Simulation summary

Q: What does r2SCAN+rVV10 give for Cs7KCd4Pb4 (P1) (far pair)?
A: The interaction energy of the pair (negative for attraction) is -0.023 eV.

Task: estimate the r2SCAN meta-GGA result for SrPdGa4 (Cmcm, No. 63).
Answer: elastic Debye temperature 279.6 K

Q: What does ωB97X give for neutral F_i in Gd3FeAlS7 (P6_3, No. 173) (24-atom supercell) (remark: doubtful: the run may have ended in a false, metastable or unconverged electronic or spin state)?
A: The calculated widest gap near the Fermi level is 6.109 eV, the calculated gap between filled and empty levels is 6.109 eV and the net spin moment of the cell is 43 μB.

Task: estimate the r2SCAN meta-GGA result for Hf2ZrTi3In2 (Fmmm, No. 69).
Answer: density of states within about 0.4 eV of the Fermi level 1.055 states/eV per atom and energy of mixing from HfTi2In and HfZr2In in the P4/mmm structure 16.38 meV/atom

Q: What does r2SCAN+rVV10 give for Hf2NiSi2 (P4/mbm, No. 127)?
A: The density of states within about 0.4 eV of the Fermi level is 0.353 states/eV per atom.

Q: What does HISS give for the (100) surface of CaTi2WO8 (C2/m) (10.5 Å film)?
A: The calculated band gap is 3.88 eV.

Q: What does r2SCAN+D3(BJ) give for ordered MoSe1.5Te0.5 (P-1, No. 2)?
A: The calculated band gap is 0.00 eV.
As measured, MoSe1.5Te0.5 (alloy, P63/mmc) has an optical gap of 1.42 eV (1 layer, photoluminescence peak).

Task: estimate the r2SCAN meta-GGA result for the (11-20) facet of Mg2CuAl (P6_3/mmc, No. 194) (10.9 Å thick layer).
Answer: density of states within about 0.2 eV of the Fermi level 0.315 states/eV per atom

Task: estimate the r2SCAN meta-GGA result for Ti3Ir2NiGa2Si (Amm2, No. 38).
Answer: density 9.745 g/cm³, mean distance to the nearest neighbour 2.510 Å, lattice constant a 2.977 Å, lattice constant b 12.20 Å, lattice constant c 7.079 Å and mean distance from Ga to its 12 nearest neighbours 2.762 Å

Task: estimate the DFT (PBEsol) result for Pt_Al in silver aluminum sulfide (P3m1, No. 156) (1/9 substitution).
Answer: substitution energy 2.50 eV

Q: What does PBEsol+SOC give for the (001) facet of neptunium dodecaboride (Fm-3m, No. 225) (7.4 Å thick layer) (remark: doubtful)?
A: The magnetic moment is 0.16 μB/atom.

Task: estimate the HSE06 hybrid DFT result for Ga_Mg (site 2 of 2) in Mg2SnSiAs4 (I-4, No. 82) (1/10 substitution) (remark: doubtful: the k-mesh, or the interpolation on it, may be too coarse).
Answer: substitution energy 1.59 eV

Q: What does r2SCAN meta-GGA give for the (100) facet of Ag4In5 (C2/m, No. 12) (5.0 Å thick layer)?
A: The surface energy is 0.64 J/m2.

Q: What does r2SCAN+D3(BJ) give for gold difluoride (Cmce, No. 64)?
A: The density of states within about 0.4 eV of the Fermi level is 0.396 states/eV per atom.

Q: What does DD-RSH-CAM give for N_O (site 3 of 5) in Lu2TiSiO7 (Cm, No. 8) (1/21 substitution) (remark: doubtful)?
A: The calculated widest gap near the Fermi level is 4.132 eV.

Task: estimate the HSEsol result for a 2D slab of Hf3TiS2Se6 (C2, No. 5) (2L).
Answer: calculated band gap 0.84 eV